formula & space group & case & theory & remark & result & lab value \\
\hline
SnSr$_4$S$_5$ & I4/mmm, no. 139 & - & DD-RSH-CAM & - & calculated band gap 1.4 eV & - \\
CuIrRuNb & Pmmm, no. 47 & - & LAK & - & density of states within about 0.2 eV of the Fermi level 0.892 states/eV per atom; mean Fermi velocity 2.904 10⁵ m/s & - \\
CaS$_3$ & Aea2, no. 41 & - & PBEsol+D3(BJ) & - & hole mass (harmonic mean over directions) 0.557 m_e & - \\
Tl$_2$Li$_2$STe$_3$ & C2, no. 5 & +1% biaxial strain in the (001) plane, other dimensions held & DFT-HSE06 & - & calculated band gap 1.3 eV & - \\
SnAu$_2$Cu$_3$ & C2/m, no. 12 & -3% biaxial strain in the (010) plane & DFT-HSE06 & - & lowest optical phonon at the zone centre (negative if imaginary) 66.40 cm⁻¹ & - \\
GaZnTiIn & Pmmm, no. 47 & - & PET-MAD-S 1.6 (machine-learned potential) & - & shear modulus (Hill average) 42.93 GPa; Young's modulus (Hill average) 110.6 GPa; Poisson's ratio (Hill average) 0.288; longitudinal speed of sound in a polycrystal 4.438 km/s; transverse speed of sound in a polycrystal 2.421 km/s; elastic Debye temperature 313.4 K & - \\
RaRbF$_6$ & Pm$\bar{3}$, no. 200 & +2% uniaxial strain along [001] & PET-MAD-S 1.6 (machine-learned potential) & - & volume 15 Å³ per atom & - \\
Al$_7$Ru$_2$ & P$\bar{3}$1m, no. 162 & - & AM05 & doubtful & density of states within about 0.2 eV of the Fermi level 0.555 states/eV per atom & - \\
WB$_4$ & P6$_3$/mmc, no. 194 & - & DFT-r2SCAN & - & density of states within about 0.2 eV of the Fermi level 0.098 states/eV per atom & - \\
Ag$_2$SrSe$_2$ & I4/mmm, no. 139 & - & DFT-PBEsol & - & bulk modulus 61 GPa & - \\
ordered Ge$_{0.6}$Si$_{0.4}$ & I4$_1$/amd, no. 141 & - & MACE-MPA-0 (machine-learned potential) & without LO-TO splitting & highest zone-center phonon 412 cm⁻¹ & - \\
Ba2Mg2P2O & I4/mmm & - & mBEEF & - & calculated band gap 1.0 eV & - \\
ZnPd$_2$Mo & I4/mmm, no. 139 & - & DFT-PBEsol & - & density of states within about 0.4 eV of the Fermi level 1.001 states/eV per atom; shear modulus (Hill average) 59.58 GPa; Young's modulus (Hill average) 163.4 GPa; highest zone-centre vibration of the computed cell 246.6 cm⁻¹; Poisson's ratio (Hill average) 0.371 & - \\
Al$_4$PN$_2$Sb & P$\bar{4}$m2, no. 115 & - & DFT (LDA) & - & formation energy -0.7 eV per atom & - \\
AsCrF$_6$ & R$\bar{3}$, no. 148 & - & PET-OMat-S (machine-learned potential) & - & shear modulus (Hill average) 27.78 GPa; Young's modulus (Hill average) 63.53 GPa; elastic constant C11 62.46 GPa; elastic constant C12 -4.99 GPa; elastic constant C13 23.34 GPa; elastic constant C33 72.50 GPa & - \\
CuTi & Pmma, no. 51 & - & optB86b-vdW & - & magnetic moment 0.1 μB per atom & - \\
In$_2$Sc$_3$LuN$_6$ & P3m1, no. 156 & - & DFT-r2SCAN & - & electron effective mass 0.39 electron masses & - \\
MgAs$_2$P$_2$ & P2$_1$/c, no. 14 & - & BEEF-vdW & - & shear modulus (Hill average) 30.97 GPa; Young's modulus (Hill average) 76.75 GPa; highest zone-centre vibration of the computed cell 408.4 cm⁻¹; energy of mixing from MgP4 and MgAs4 in the P21/c structure 46.02 meV/atom; Poisson's ratio (Hill average) 0.239; longitudinal speed of sound in a polycrystal 5.066 km/s & - \\
NbWS$_2$Se$_2$ & P$\bar{6}$m2, no. 187 & - & optB88-vdW & - & formation energy -0.9 eV per atom & - \\
TeAsCl & P3m1, no. 156 & - & rVV10 & - & electron effective mass 0.20 electron masses & - \\
SnZnSb$_2$ & I$\bar{4}$2d, no. 122 & - & PET-MAD-S 1.6+D3(BJ) (machine-learned potential) & without LO-TO splitting & highest zone-center phonon 211 cm⁻¹ & - \\
zinc blende GaAs & - & - & bond-order (force field) & - & volume 23 Å³ per atom & volume 22.59 Å³/atom (diffraction) \\
In & I4/mmm, no. 139 & +2% uniaxial strain along [001] & DFT-PBEsol & - & volume 26 Å³ per atom & unstrained In (I4/mmm): volume 25.49 Å³/atom (diffraction) \\
MgCu2SiTe4 & I-42m & - & DFT-PBEsol & doubtful & electron effective mass 0.10 electron masses & - \\